DFT results

## C11b Ni₂Ta
EAM (force field) results
remark: doubtful: it relaxed to a cell whose proportions differ from the given one's by over 8%; without LO-TO splitting
highest Γ-point phonon frequency: 245 cm⁻¹

## trigonal Sr₂SbCl (No. 156), in the Ca₂SbCl lattice
PBE results
remark: without LO-TO splitting
highest Γ-point phonon frequency: 230 cm⁻¹

## orthorhombic NiSi (nickel monosilicide) (No. 59)
PBEsol results
remark: without LO-TO splitting
highest Γ-point phonon frequency: 418 cm⁻¹
observed: NiSi (Pnma): highest zone-centre phonon = 398 cm⁻¹ (film, Raman scattering at room temperature)

## HfN (Fm-3m), on the lattice of NbN
PBE results
remark: without LO-TO splitting
highest Γ-point phonon frequency: 541 cm⁻¹

## CsCl-type CuZr
EAM (force field) results
remark: without LO-TO splitting
highest Γ-point phonon frequency: 218 cm⁻¹

## LuGa3 (Pm-3m)
MACE-MPA-0 (machine-learned potential) results
remark: without LO-TO splitting
highest Γ-point phonon frequency: 173 cm⁻¹

## monoclinic Al₄PN₃ (No. 8)
optB88-vdW results
remark: without LO-TO splitting
highest Γ-point phonon frequency: 630 cm⁻¹

## tetragonal SnPbO₂ (No. 99), under uniaxial strain of -2% in the [001] direction
PBE+D3 results
remark: without LO-TO splitting
highest Γ-point phonon frequency: 428 cm⁻¹

## rhombohedral ZnMgO₂ (No. 160), +1.5% biaxial strain in (0001), no Poisson relaxation
rigid-ion Morse (force field) results
remark: without LO-TO splitting
highest Γ-point phonon frequency: 623 cm⁻¹

## tetragonal Sn₆Y₃N₁₁ (No. 100)
PET-OMAD-S (machine-learned potential) results
remark: without LO-TO splitting
highest Γ-point phonon frequency: 862 cm⁻¹

## monoclinic SnMg₂SiO₆ (No. 8)
MACE-MPA-0+D3(BJ) (machine-learned potential) results
remark: without LO-TO splitting
highest Γ-point phonon frequency: 844 cm⁻¹

## MgCu2-type Al₂Sr
PET-OMat-S (machine-learned potential) results
remark: without LO-TO splitting
highest Γ-point phonon frequency: 271 cm⁻¹

## B3N2P (P63/mmc)
GFN1-xTB (tight binding) results
remark: doubtful: it relaxed to a cell whose proportions differ from the given one's by over 8%; without LO-TO splitting
highest Γ-point phonon frequency: 1623 cm⁻¹

## rhombohedral Al₂ScYN₄ (No. 166)
PBEsol results
remark: without LO-TO splitting
highest Γ-point phonon frequency: 709 cm⁻¹

## hexagonal AlNb (No. 187)
PBE results
remark: without LO-TO splitting
highest Γ-point phonon frequency: 332 cm⁻¹

## hexagonal TiSiO₄ (titanium orthosilicate) (No. 187), +3% [11̄00] uniaxial strain, lateral dimensions fixed
LDA results
remark: without LO-TO splitting
highest Γ-point phonon frequency: 1161 cm⁻¹

## zinc-blende SiSn
PBEsol results
remark: without LO-TO splitting
highest Γ-point phonon frequency: 344 cm⁻¹

## tetragonal TeSe₃ (No. 123), under uniaxial strain of -0.8% in the [001] direction
r2SCAN results
remark: without LO-TO splitting
highest Γ-point phonon frequency: 159 cm⁻¹

## wurtzite InN (P63mc)
LDA results
remark: without LO-TO splitting
highest Γ-point phonon frequency: 578 cm⁻¹
observed: InN (F-43m): highest zone-centre phonon = 457 cm⁻¹ (film, Raman scattering)

## rhombohedral SnSi₇ (No. 146), in the GeSi₇ lattice
PBE results
remark: without LO-TO splitting
highest Γ-point phonon frequency: 487 cm⁻¹

## trigonal MgCdSSe (No. 156), biaxially strained by +0.75% in the (0001) plane
PBE results
remark: without LO-TO splitting
highest Γ-point phonon frequency: 318 cm⁻¹

## B2 nickel monoaluminide (No. 221), biaxially strained by -1.6% in the (110) plane
PET-MAD-S 1.6 (machine-learned potential) results
remark: without LO-TO splitting
highest Γ-point phonon frequency: 335 cm⁻¹

## rock-salt zirconium carbide (No. 225)
PBE results
remark: without LO-TO splitting
highest Γ-point phonon frequency: 420 cm⁻¹
observed: zone-centre TO phonon = 13 THz (zone-centre optical mode, TO and LO not distinguished)

## triclinic InAlSiGeO₇ (No. 1)
MACE-MPA-0 (machine-learned potential) results
remark: without LO-TO splitting
highest Γ-point phonon frequency: 1005 cm⁻¹